First-principles data

tetragonal PbTiO3 ((001) plane strained biaxially by -1.2%) was studied in GW (G0W0 from PBE), where its calculated minimum direct band gap equals 4.147 eV.

tetragonal LiCu2P2 in I4/mmm (+2.4% [001] uniaxial strain, lateral dimensions fixed) was studied in GGA-PBE, where its electronic DOS in a window of about ±0.2 eV centered on the Fermi energy equals 0.201 states/eV per atom and its strain-induced change in total energy equals 4.488 meV atom⁻¹.

orthorhombic GaAl2As3 in Imm2 was studied in PET-OMat-S (machine-learned potential), where its G_Hill equals 39.75 GPa and its Hill-averaged Young's modulus equals 98.84 GPa.

A 2D form of TiSSe was studied in GGA-PBEsol, where its calculated minimum direct band gap equals 0.775 eV.

Within r²SCAN, trigonal Pb3Ge5 in P3m1 is found to have an electronic DOS in a window of about ±0.2 eV centered on the Fermi energy of 0.322 states/eV per atom.

Within GGA-PBE, tetragonal LaNi2SnPb in I4mm is found to have an electronic DOS in a window of about ±0.2 eV centered on the Fermi energy of 0.818 states/eV per atom.

Within GGA-PBE, cubic Ni2AlO4 in Fd-3m is found to have an electronic DOS in a window of about ±0.4 eV centered on the Fermi energy of 0.489 states/eV per atom, a spin polarization P close to the Fermi level of 80.31 % and a maximum atom-resolved spin moment of 1.205 μ_B.

rhombohedral InAlO3 in R32 ((11-20) plane strained biaxially by -2.25%) was studied in GGA-PBE (remark: doubtful), where its orientationally averaged effective hole mass (harmonic average) equals 1.293 m_e.

zincblende GaAs in F-43m ((001) plane strained biaxially by +1.5%) was studied in GW (G0W0 from PBE), where its calculated minimum direct band gap equals 1.099 eV. Measurements on unstrained GaAs (sphalerite, F-43m) find a band gap of 1.43 eV (at Γ).

Within GGA-PBE, orthorhombic Mn3IrGe in P212121 is found to have a maximum atom-resolved spin moment of 3.190 μ_B. In experiments on Mn3IrGe (P213), the ordered moment is 3.39 μB (for Mn, by neutron diffraction, on a powder).

rutile GeO2 in P42/mnm (8 GPa) was studied in DFT-LDA (remark: without LO-TO splitting), where its highest phonon wavenumber at q = 0 (without LO–TO splitting) equals 881 cm^-1. In experiments on GeO2 (rutile-type, P42/mnm) at ambient pressure, the highest zone-centre phonon is 873 cm⁻¹ (300 K, micro-Raman spectroscopy).

Tl3AsSe2S in Cm was studied in PBE0@PBE, where its calculated minimum direct band gap equals 2.148 eV.

CuAu-I Ga0.5Al0.5As ((001) plane strained biaxially by -1%) was studied in HSE06@PBE, where its calculated minimum direct band gap equals 1.637 eV.

Within SevenNet-0 (machine-learned potential), tetragonal TaNbV2O10 in P4 (+1.6% [001] uniaxial strain) is found to have a volume of 14.1 Å^3/atom.

InGa3Al2N6 in P3m1 was studied in r²SCAN, where its ΔHf equals -0.82 eV per atom.

hexagonal HfN in P63/mmc ((0001) biaxial strain, ε∥ = +3%, ε⊥ = 0) was studied in GGA-PBEsol, where its strain-induced change in total energy equals 41.99 meV atom⁻¹ and its mean in-plane stress σ∥ (positive = tensile) equals 18.80 GPa.